Computed values

MgZn2P2 (P-3m1); DFT (r2SCAN); avg. on-site spring constant k of Mg 46 N/m; avg. on-site spring constant k of Zn 90 N/m; avg. on-site spring constant k of P 134 N/m
defect chalcopyrite HgIn2Te4 (I-4); r2SCAN+rVV10 and r2SCAN; stiffness matrix element C16 0.1 GPa
S-FAP (Sr5(PO4)3F) (P63/m); DFT (r2SCAN); largest phonon frequency in the Brillouin zone 1106 1/cm; highest long-wavelength LO phonon frequency ωLO 1106 1/cm; mean phonon frequency 412 1/cm; Debye temperature from the first moment of the phonon density of states 790 K; widest gap in the phonon density of states 344 1/cm; phonon zero-point energy EZP 76.6 meV per atom
GaSnAsO6 (P-31c), at 600 K; DFT (r2SCAN); frequency at which the normalised accumulated lattice thermal conductivity reaches 50% 87 1/cm; frequency at which the normalised accumulated lattice thermal conductivity reaches 90% 235 1/cm
Ca5Ga6O14 (Cmc21), for T = 600 K; DFT (r2SCAN); 3rd-order/2nd-order force ratio in percent for thermal displacements with classical statistics 24; four-phonon share of heat-carrying phonon scattering in per cent 20; tunnelling contribution as a percentage of thermal conductivity 58
PtSe4 (P21/c); HSE06 + spin-orbit coupling; intrinsic electron or hole concentration at 300 K 8.3e+19 cm⁻³; intrinsic electron or hole concentration at 600 K 1.3e+20 cm⁻³; intrinsic electron or hole concentration at 900 K 2e+20 cm⁻³
Ba2SrCa3Te6 (C2/m), p-type transport; r2SCAN + spin-orbit coupling; maximum PF/τ at 300 K 5.3 ×10¹⁰ W/(m K² s); maximum PF/τ at 600 K 14 ×10¹⁰ W/(m K² s); maximum PF/τ at 900 K 24 ×10¹⁰ W/(m K² s)
NiFeS4 (P21/c); DFT (r2SCAN); shortest S–S distance 2.09 angstrom; nearest-neighbour bond length d(Fe–S) 2.27 angstrom; nearest-neighbour bond length d(Ni–S) 2.36 angstrom
ordered CuIn0.5Al0.5Te2 (I-4); r2SCAN and r2SCAN+rVV10; refractive index for light polarized perpendicular to the c axis 3.155; nc 3.114
lithium carbodiimide (Li2CN2) (I4/mmm), negative charge carriers (e⁻); HSE06 + spin-orbit coupling; 300 K Seebeck coefficient when doped to 1e+18 carriers per cubic centimeter -475 uV/K; 300 K Seebeck coefficient when doped to 1e+19 carriers per cubic centimeter -280 uV/K; 300 K Seebeck coefficient when doped to 1e+20 carriers per cubic centimeter -112 uV/K; 300 K Seebeck coefficient when doped to 1e+21 carriers per cubic centimeter -35 uV/K
In3CrO6 (R-3), at 300 K; r2SCAN+U; median mean free path of heat-carrying phonons 160 nm; median group velocity vg of the heat carriers 3.2 km s⁻¹; median phonon scattering time for heat-carrying modes 38 ps
ordered TiGe0.25Si1.75 (P-1); DFT (PBEsol); maximum phonon energy 56 meV
W3Mo (Immm); PBEsol + spin-orbit coupling; total e–ph coupling constant 0.29; relative contribution of the three lowest phonon branches to λ 24 %; superconducting transition temperature 0.00 K; anisotropic superconducting transition temperature 0.00 K; electronic specific heat coefficient γ including electron-phonon enhancement 5.3 mJ/(K² mol of formula units); total density of states at EF (spin up + spin down) 0.44 per eV per atom
AuIn5Te8 (C2), for T = 300 K; r2SCAN+rVV10; phonon thermal conductivity in the a direction inside one 100 nm grain 0.67 W/(m K); intragranular κ_lat along the b axis (grain size 100 nm) 0.55 W/(m K); intragrain lattice thermal conductivity along c for a grain size of 100 nm 0.67 W/(m K)
MgPtF6 (R-3), for T = 600 K; DFT (r2SCAN); frequency at which the normalised accumulated lattice thermal conductivity reaches 50% 59 1/cm; frequency at which the normalised accumulated lattice thermal conductivity reaches 90% 206 1/cm
ordered Sn0.25Ge0.75S (Pm); r2SCAN+rVV10 and r2SCAN (remark: signs depend on the cell's orientation); piezoelectric constant e11 0.32 C m⁻²; piezoelectric constant e12 0.18 C m⁻²; piezoelectric constant e13 -0.01 C m⁻²; piezoelectric constant e15 0.07 C m⁻²; piezoelectric constant e24 0.05 C m⁻²; piezoelectric constant e26 0.28 C m⁻²
SrIr2Ge2 (I4/mmm); DFT (r2SCAN); square root of the c-axis mean-square displacement (MSD) of Sr at 298 K 0.082 angstrom; √⟨u_⊥c²⟩ of Sr at 298 K 0.082 angstrom; square root of the c-axis mean-square displacement (MSD) of Ir at 298 K 0.078 angstrom; √⟨u_⊥c²⟩ of Ir at 298 K 0.061 angstrom; square root of the c-axis mean-square displacement (MSD) of Ge at 298 K 0.080 angstrom; √⟨u_⊥c²⟩ of Ge at 298 K 0.068 angstrom
double perovskite Ca2InNbO6, for T = 300 K; DFT (r2SCAN); median mean free path of heat-carrying phonons 37 nm; median group velocity vg of the heat carriers 3.5 km s⁻¹; median phonon scattering time for heat-carrying modes 7.2 ps
Ba2(BO3)Br (P-3m1); DFT (r2SCAN); largest phonon frequency in the Brillouin zone 1280 1/cm; highest long-wavelength LO phonon frequency ωLO 1278 1/cm; mean phonon frequency 351 1/cm; Debye temperature from the first moment of the phonon density of states 674 K; widest gap in the phonon density of states 274 1/cm; phonon zero-point energy EZP 65.3 meV per atom
Ag2GaAlO4 (I-4); DFT (r2SCAN); high-frequency dielectric constant 4.21; phonon contribution to the static permittivity 6.16; refractive index n 2.05; optical birefringence 0.040; reflectivity below the band gap 0.119; αe 12.9 Å³ per formula unit
Ni2Mo3O8 (P63mc); r2SCAN+U; axial strain εa (%) at a volume strain of 1% 0.26; per cent change in c-axis length for a unit-cell volume change of 1 per cent 0.48
orthorhombic palladium monogermanide; DFT (r2SCAN); resistivity ρ at 300 K 15.0 μΩ·cm; vs observed: PdGe (Pnma): resistivity 30 μΩ cm (film, 295 K)
Y3NiAlS7 (P63); hybrid DFT (HSE06); high-frequency dielectric constant 6.32; refractive index n 2.51; optical birefringence 0.040; reflectivity below the band gap 0.186; αe 37.3 Å³ per formula unit
Cu2HgSnTeS3 (Cm); r2SCAN + spin-orbit coupling (remark: The undoped crystal's own electrons and holes change the coefficient by 10 μV/K or more up to 10¹⁹ per cm³ at 300 K, up to 10²⁰ at 600 K and up to 10²⁰ at 900 K, and the second set's often at heavier doping and lower temperature too. Those values, of which some even have their sign reversed, hang on the gap, and on giving electrons and holes the same relaxation time. r2SCAN usually makes a gap too narrow. HSE06 gives these bands a gap of 0.51 eV); Seebeck coefficient S of the undoped material at 300 K along the principal axis of lowest conductivity -112 uV/K; Seebeck coefficient S of the undoped material at 600 K along the principal axis of lowest conductivity -122 uV/K; Seebeck coefficient S of the undoped material at 900 K along the principal axis of lowest conductivity -106 uV/K